r2SCAN gives NaLi2CuHfSe4 (P-42m) (remark: doubtful: it includes the strain energy of another functional's geometry) a formation enthalpy of -1.22 eV atom⁻¹.
LDA gives rutile SnO2 (P4_2/mnm, no. 136) (-1.5% uniaxial deformation along [001]) an electron effective mass of 0.19 m_0. In the lab, unstrained SnO2 (P42/mnm) shows an electron mass of 0.3 m_e (density-of-states).
PBEsol predicts that tetragonal HfO2 (P4_2/nmc, no. 137) (biaxially strained by +4.5% in the (001) plane, cell otherwise fixed) (remark: without LO-TO splitting) has a highest optical phonon frequency at Γ of 615 cm^-1. As measured, unstrained HfO2 (P21/c) has a highest zone-centre phonon of 773 cm⁻¹ (Raman scattering).
RPBE gives hexagonal In2AuAgO4 (P-6m2, no. 187) (remark: doubtful) a density of states within about 0.2 eV of the Fermi energy of 0.059 states/eV per atom.
PBE gives tetragonal Al8Mn4Zr (I4/mmm, no. 139) an a-axis lattice constant of 8.708 Å and a lattice parameter c of 4.953 Å.
r2SCAN+D3(BJ) predicts that hexagonal GaAgSSe (P-6m2, no. 187) has a formation enthalpy of -0.17 eV atom⁻¹.
PBEsol gives Na6AsPS4Se4 (P1) an electron effective mass of 0.50 m_0.
SevenNet-0 (machine-learned potential) gives rhombohedral ZnNiTe2 (R3m, no. 160) a bulk modulus B of 42 GPa.
PBE gives orthorhombic MoTaV2O8 (Cmmm, no. 65) (-1.5% uniaxial deformation along [100]) a density of states within about 0.4 eV of the Fermi energy of 0.480 states/eV per atom, an electron spin polarization in an energy window around E_F of 81.19 %, a largest single-site spin moment (m_max) of 1.557 Bohr magnetons, an E_strain of 3.696 meV atom⁻¹ and a uniaxial stress σ (positive in tension) of -6.435 GPa.
PET-MAD-S 1.6 (machine-learned potential) gives rhombohedral ordered AlAs0.5Sb0.5 (R3m, no. 160) (-1% uniaxial deformation along [11-20]) a lowest Γ-point phonon frequency excluding acoustic modes (imaginary reported as negative) of 61.93 cm^-1.
rVV10 gives rhombohedral Ge2C3 (R3m, no. 160) (-1% biaxial strain parallel to (0001)) an a-axis lattice constant of 2.894 Å, a lattice parameter c of 47.48 Å, a density ρ of 5.245 g/cm3, an avg. NN distance r_NN of 1.801 Å, a shortest Ge–neighbor distance in the first coordination shell of 1.869 Å and a distance from Ge to its farthest first-shell neighbor of 2.553 Å.
optB88-vdW predicts that cubic BAs (F-43m, no. 216) (remark: without LO-TO splitting) has a highest optical phonon frequency at Γ of 682 cm^-1. When BAs (F-43m) is measured, the highest zone-centre phonon is 697.7 cm⁻¹ (zinc blende, single crystal, Raman spectroscopy).
LDA gives rhombohedral InYN2 (R-3m, no. 166) a harmonic average of the effective mass of holes over crystal directions of 0.624 m_0.
LDA gives Co4HfZrSi4 (P4/mmm) (+1.2% uniaxial strain along [110]) a density of states within about 0.2 eV of the Fermi energy of 0.573 states/eV per atom.
PBE gives tetragonal TaO2H (P4/mmm, no. 123) (cell parameters taken from TaO2F) (remark: doubtful) an electron effective mass of 0.54 m_0.
B3LYP gives orthorhombic ordered Si0.5Ge0.5 (Pmma, no. 51) a theoretical electronic band gap of 1.75 eV. When Si0.5Ge0.5 (alloy, amorphous) is measured, the optical gap is 1.43 eV (film, hydrogenated a-Si,Ge:H, about 50 at.% Ge, magnetron sputtered, Tauc plot).
LDA gives trigonal SnReS2Se2 (P3m1, no. 156) (pressure: 1.5 GPa) a density of states within about 0.2 eV of the Fermi energy of 0.529 states/eV per atom.
PBE0 predicts that trigonal ordered Ge0.2Si0.8C (P3m1, no. 156) has a theoretical direct band gap of 4.544 eV.
r2SCAN+D3(BJ) gives tetragonal HgF (I4/mmm, no. 139) an average volume per atom of 18.0 Å3/atom. Experiment gives it a volume of 18.25 Å³/atom (diffraction).
PBE gives monoclinic Mn5C2 (C2/c, no. 15) (-3% biaxial strain parallel to (001)) a density of states within about 0.4 eV of the Fermi energy of 1.171 states/eV per atom.
r2SCAN+rVV10 gives hexagonal CuRh (P6_3/mmc, no. 194) a density of states within about 0.2 eV of the Fermi energy of 1.119 states/eV per atom and a Fermi-surface average of v_F of 3.430 10⁵ m/s.
PBEsol predicts that rhombohedral TiSiC2 (R3m, no. 160) (+1.6% uniaxial deformation along [11-20]) has a harmonic average of the effective mass of holes over crystal directions of 1.343 m_0, an E_strain of 2.601 meV atom⁻¹ and a uniaxial stress σ (positive in tension) of 4.435 GPa.
HSE06 predicts that monoclinic Al3PAsSb (Cm, no. 8) has a theoretical electronic band gap of 1.53 eV.
PET-OMat-S (machine-learned potential) predicts that trigonal NiCoRuSi6 (P3m1, no. 156) has a lowest Γ-point phonon frequency excluding acoustic modes (imaginary reported as negative) of 81.43 cm^-1.
MACE-MPA-0 (machine-learned potential) predicts that B1 YN has a longitudinal sound speed in the polycrystalline material of 7.444 km/s, a speed of sound (shear waves, polycrystal) of 4.581 km/s and a Debye temperature from elastic wave velocities of 612.3 K.
PET-OMat-S (machine-learned potential) gives rhombohedral ordered In0.2Ga0.6Al0.2P (R3m, no. 160) a lowest Γ-point phonon frequency excluding acoustic modes (imaginary reported as negative) of 47.21 cm^-1.
MACE-MPA-0 (machine-learned potential) gives cubic WO3 (+2% uniaxial deformation along [001]) a lowest Γ-point phonon frequency excluding acoustic modes (imaginary reported as negative) of -229.9 cm^-1.
MACE-MPA-0 (machine-learned potential) gives orthorhombic Sn2Ag5Nb (Pmm2, no. 25) a formation enthalpy of 0.10 eV atom⁻¹.
PET-OMat-S (machine-learned potential) predicts that hexagonal NiMg2 (+2.4% biaxial strain parallel to (11-20)) has an E_strain of 7.287 meV atom⁻¹ and a mean biaxial stress (tension positive) of 2.778 GPa.
GW (G₀W₀@PBE) predicts that hexagonal LiO (+1.6% uniaxial deformation along [11-20]) has a theoretical electronic band gap of 5.06 eV. Experiment gives unstrained LiO (P63/mmc) an optical gap of 3.0 eV (powder, 295 K, UV/Vis diffuse reflectance).
GW (G₀W₀@PBE) gives trigonal ordered AlTe0.5Se0.5 (P3m1, no. 156) a theoretical electronic band gap of 1.81 eV.
r2SCAN gives trigonal ZnCdMgO3 (P3m1, no. 156) a shear modulus (VRH average) of 27.86 GPa, an E_Hill of 77.66 GPa, a C11 of 162.0 GPa, a C12 of 95.31 GPa and a C13 of 99.57 GPa.